DFT results

When YNaSSe [R3m] is calculated with HSE06, the computed energy gap is 2.84 eV.
When MgGeO3 [R3] (-3.6% biaxial strain in the (0001) plane, other dimensions held) is calculated with r²SCAN, the E_strained − E_unstrained is 44.69 meV per atom and the mean in-plane stress σ∥ (positive = tensile) is -21.93 GPa.
We ran PBEsol on YGa3 [I4/mmm] and found that its formation enthalpy is -0.52 eV atom⁻¹.
We ran HSE06 on Sn4NbTa [I422] (+4.5% isotropic strain within the (110) plane) and found that its DOS near EF (about ±0.2 eV) is 0.466 states/eV per atom, its E_strained − E_unstrained is 55.72 meV per atom and its mean in-plane stress σ∥ (positive = tensile) is 8.128 GPa.
We ran HSE06 on AuPdTi [I4mm] and found that its computed energy gap is 0.00 eV.
We ran BEEF-vdW on Mo3WS4Te4 [P-6m2] and found that its cell volume per atom is 22.9 A^3/atom.
We ran PBEsol on Zn4Hg3CdS8 [P3m1] and found that its elastic tensor component C13 is 48.00 GPa, its elastic tensor component C33 is 124.5 GPa, its elastic tensor component C44 is 19.93 GPa, its VRH Poisson's ratio is 0.348, its longitudinal wave velocity of the polycrystalline aggregate is 4.092 km/s and its polycrystalline shear wave velocity is 1.973 km/s.
We ran CHGNet 0.3.0 (machine-learned potential) on Pt3Si [C2/m] (-0.75% biaxial strain in the (001) plane) and found that its cell volume per atom is 15.3 A^3/atom.
We ran r²SCAN on Hg3S2Se [P-4m2] (22% unlike-species pairs, P-4m2 ordering) and found that its a is 4.263 Å, its unit-cell edge length c is 18.04 Å, its density is 7.548 g cm⁻³ and its ⟨dNN⟩ is 2.601 Å.
When CuAgK2Te2 [P-6m2] is calculated with AM05 (remark: without LO-TO splitting), the highest optical phonon frequency at Γ is 192 cm-1.
When AlNiCoTi [P4_222] is calculated with PBEsol, the DOS near EF (about ±0.4 eV) is 0.833 states/eV per atom, the maximum zone-centre phonon frequency ω_max of the modelled cell is 365.3 cm-1 and the relative energy E_rel (reference: F-43m ordering) is 79.28 meV per atom.
We ran PBEsol+DMFT on vanadium tetraphosphide [C2/c] (+1% isotropic strain within the (100) plane) and found that its highest long-lived on-site d-electron moment in the paramagnetic (PM) phase is 0.696 μ_B, its maximum short-time (τ = 0) d-shell moment is 1.991 μ_B and its m*/m_band is 1.722.
When half-Heusler CuMgSb [F-43m] is calculated with PBEsol (remark: without LO-TO splitting), the highest optical phonon frequency at Γ is 217 cm-1.
When Ni2Pt5Co2Pd [P2/m] (uniaxially strained by +2% along [100]) is calculated with EAM (force field), the E_strained − E_unstrained is 3.006 meV per atom and the uniaxial normal stress (compression negative) is 3.690 GPa.
When Ga2HfFeMn [I-4m2] is calculated with PBEsol, the formation enthalpy is -0.22 eV atom⁻¹.
When Ni3CoY2Si4 [P-4m2] is calculated with PET-OMat-S (machine-learned potential), the lowest zone-centre optic mode frequency (negative when imaginary) is 118.4 cm-1.
When WU2 [I4/mmm] is calculated with PBEsol, the lowest zone-centre optic mode frequency (negative when imaginary) is 53.91 cm-1.
When AlPd6Te [P4/mmm] is calculated with PBEsol (remark: without LO-TO splitting), the highest optical phonon frequency at Γ is 246 cm-1.
We ran r²SCAN on CrCsS2O8 [P-3] and found that its largest on-site spin moment is 2.842 μ_B.
When Mo5Ta2Ti [I4/mmm] (uniaxially strained by -0.8% along [110]) is calculated with PET-MAD-S 1.6 (machine-learned potential), the cell volume per atom is 16.3 A^3/atom.
When Cd2IrSr2 [C2/m] is calculated with PBEsol+SOC, the DOS near EF (about ±0.2 eV) is 0.515 states/eV per atom.
When NbV4Co [F-43m] is calculated with r²SCAN (remark: doubtful), the B0 is 178 GPa.
When Mg3Sb2O8 [Cmce] is calculated with PET-OMat-S (machine-learned potential), the lowest zone-centre optic mode frequency (negative when imaginary) is 92.54 cm-1.
When NiRu7 [Fm-3m] is calculated with MS0, the cell volume per atom is 13.1 A^3/atom.
When Hg6Pb2Se4Te3S [Fmm2] is calculated with r²SCAN, the formation enthalpy is -0.24 eV atom⁻¹.
We ran PBEsol on ZrCo2Si2 [I4/mmm] (uniaxially strained by -2% along [100]) and found that its cell volume per atom is 13.0 A^3/atom.
When PbNiNa2O4 [P2/m] is calculated with PBEsol, the formation enthalpy is -1.16 eV atom⁻¹.
When Hg2CdMgSe4 [P3m1] (-1% isotropic strain within the (0001) plane) is calculated with r²SCAN, the cell volume per atom is 28.3 A^3/atom.
When AlLu2Si2 [Immm] is calculated with SCAN+rVV10, the DOS near EF (about ±0.2 eV) is 0.422 states/eV per atom.
When gamma-manganese selenide is calculated with PBEsol (remark: not the ground state), the computed energy gap is 0.00 eV. In experiments on MnSe (P63mc), the band gap is 3.5 eV (nanostructure, optical gap).
When PdTa [Pm-3m] is calculated with PBEsol, the formation enthalpy is -0.02 eV atom⁻¹.
We ran PBEsol on Pd12Cr [Im-3] (remark: not the ground state; without LO-TO splitting) and found that its highest optical phonon frequency at Γ is 225 cm-1.